DFT results

crystal, space group, experiment, functional, volume per atom [Å³/atom]
monoclinic Sr3Sn2MoO9, "C2/m, No. 12", -, r²SCAN+U, 13
orthorhombic ZnAlCrS4, "Imma, No. 74", -, r²SCAN, 18
cubic Sr2HfZrO6, "Fm-3m, No. 225", -, r²SCAN, 14
orthorhombic BiWO4, "Cmcm, No. 63", -, r²SCAN+U, 14
trigonal Mg2Ga2Se3S2, "P-3m1, No. 164", -, r²SCAN+rVV10, 22
hexagonal Na3Ca3AlP4, "P6_3mc, No. 186", "volume = 23.24 Å³/atom (200 K, diffraction)", r²SCAN, 23
tetragonal Sr2Ti2As2OF2, "I4/mmm, No. 139", -, r²SCAN, 18
BiTeSe, C2/m, -, r²SCAN+rVV10, 31
NbRhSn, F-43m, volume = 19.21 Å³/atom (diffraction), r²SCAN, 20
α-Pb3V2O8, "C2, No. 5", Pb3V2O8 (R-3m): volume = 16.27 Å³/atom (diffraction), r²SCAN, 15
GeV4Te4S4, F-43m, -, r²SCAN, 24
monoclinic Cu(HSeO3)2, "P2_1/c, No. 14", -, r²SCAN+rVV10, 12
tetragonal SrCu2F8, "I422, No. 97", -, r²SCAN, 15
monoclinic Rb2PaF7, "C2/c, No. 15", "volume = 16.35 Å³/atom (100 K, diffraction)", r²SCAN, 17
SbTeSe, C2/m, -, r²SCAN+rVV10, 30
cubic Sr19In8N7, "Fm-3m, No. 225", -, r²SCAN+rVV10, 28
rhombohedral Bi2S3, "R-3m, No. 166", Bi2S3 (Pnma): volume = 25.35 Å³/atom (diffraction), r²SCAN+rVV10, 26
alpha-LiSiON, -, -, r²SCAN, 10
triclinic SrBi6V4O20, "P-1, No. 2", -, r²SCAN, 15
rhombohedral MgB, "R-3m, No. 166", -, r²SCAN+rVV10, 13
orthorhombic YAl2N3, "Cmc2_1, No. 36", -, r²SCAN, 12
Mg3(BO3)F3, P63/m, volume = 10.41 Å³/atom (diffraction), r²SCAN, 10
tetragonal Ca2CoSi2O7, "P-42_1m, No. 113", volume = 12.87 Å³/atom (diffraction), r²SCAN+U, 13
rhombohedral SrZr(BO3)2, "R-3, No. 148", -, r²SCAN, 12